DFT results

## Ba6S5 (C2/m)
SCAN+rVV10 results
calculated electronic band gap: 0.00 eV

## Zr3Ti3CN2 (P-31m), 2/2 SL
HSE06 results
calculated electronic band gap: 0.00 eV

## Sc2GeTe (R-3m)
LDA results
calculated electronic band gap: 0.00 eV

## ordered RbSr0.5Ca0.5As (P-4m2)
DD-r2SCANH results
calculated electronic band gap: 2.23 eV

## MgZnC3 (P2/c), 2 + 2 superlattice
HSEsol results
calculated electronic band gap: 1.58 eV

## VCoSiGe (Pmm2), 1 + 1 superlattice
HISS results
calculated electronic band gap: 0.00 eV

## Mg2Zn4S4TeSe (Cm)
HSE03 results
calculated electronic band gap: 1.82 eV

## TaNbCSe2, freestanding sheet, bilayer, parallel stacking, Se over Nb
r2SCAN+D3(BJ) results
calculated electronic band gap: 0.00 eV

## TiO2-II (Pbcn)
HSE06 results
calculated electronic band gap: 4.13 eV
measured: TiO2 (Pbcn): band gap = 3.18 eV (powder, nanostructure, valence-loss EELS and UV-VIS diffuse reflectance)

## ScCoBC (Pmm2), 1 + 1 superlattice
HSE06 results
calculated electronic band gap: 0.00 eV

## Sr2LiAgIn4Sn2 (Amm2), 1/1 SL
HSE06 results
calculated electronic band gap: 0.00 eV

## Mg2PdCu3 (R-3m)
HSE06 results
calculated electronic band gap: 0.00 eV

## ordered Cs2.5K0.5Sb (P-6m2)
r2SCAN results
calculated electronic band gap: 0.30 eV

## ordered KAu2As0.5P0.5 (I-4), 1/1 SL
TASK results
calculated electronic band gap: 1.54 eV

## Hf2Zr2FeCoNi2 (Amm2), 1/1 SL
PBEsol results
calculated electronic band gap: 0.00 eV

## V4Pt (R-3m)
OFR2 results
calculated electronic band gap: 0.00 eV

## ReWTe4 (P-3m1), 2/2 SL
TASK results
calculated electronic band gap: 0.00 eV

## YPt2B2C (I4/mmm)
HSE06 results
calculated electronic band gap: 0.00 eV
measured: band gap = 0 eV (LuNi2B2C type, a metal, no gap)

## MoPt2Co (Cmcm)
optB88-vdW results
calculated electronic band gap: 0.00 eV

## MgGeAs2 (I-42d)
LC-ωPBE results
calculated electronic band gap: 5.84 eV

## Pt2AgIn (P4/mmm)
SCAN results
calculated electronic band gap: 0.00 eV

## TaRu2In (Fm-3m)
v2-sregTM results
calculated electronic band gap: 0.00 eV

## Zn4SSe3 (I-42m)
TASK results
calculated electronic band gap: 3.00 eV

## CsScTe2 (R-3m)
HSE06 results
calculated electronic band gap: 1.60 eV

## ordered Ag2SiTe0.5S0.5Se2 (Cm), 1/1 SL
LDA results
calculated electronic band gap: 0.61 eV

## cubic antiperovskite Ca3GeO (Pm-3m)
HSE12s results
calculated electronic band gap: 0.52 eV
measured: Ca3GeO (Imma): optical gap = 0.8 eV (from a Tauc plot for a direct gap, at room temperature, by diffuse reflectance, on a pressed powder)

## Mg4Ta2Pd3Pt3 (P4/mmm), 1 + 1 superlattice
r2SCAN+SOC results
calculated electronic band gap: 0.00 eV

## cristobalite-type GeO2 (P4_12_12)
HSE06 results
calculated electronic band gap: 5.55 eV
measured: GeO2 (rutile, P42/mnm): band gap = 4.68 eV

## zinc-blende ZnS (F-43m)
PBEsol+D3(BJ) results
calculated electronic band gap: 2.21 eV
measured: band gap = 3.7 eV (sphalerite, 0 K)

## ordered Pt2AgIn0.5Ga0.5 (P4/mmm), 1/1 SL
WC results
calculated electronic band gap: 0.00 eV

## Pt3Cu2 (R-3m)
rMS-RPBEl results
calculated electronic band gap: 0.00 eV

## CaMgSn2O6 (Amm2), 1 + 1 superlattice
HSE06 results
calculated electronic band gap: 3.99 eV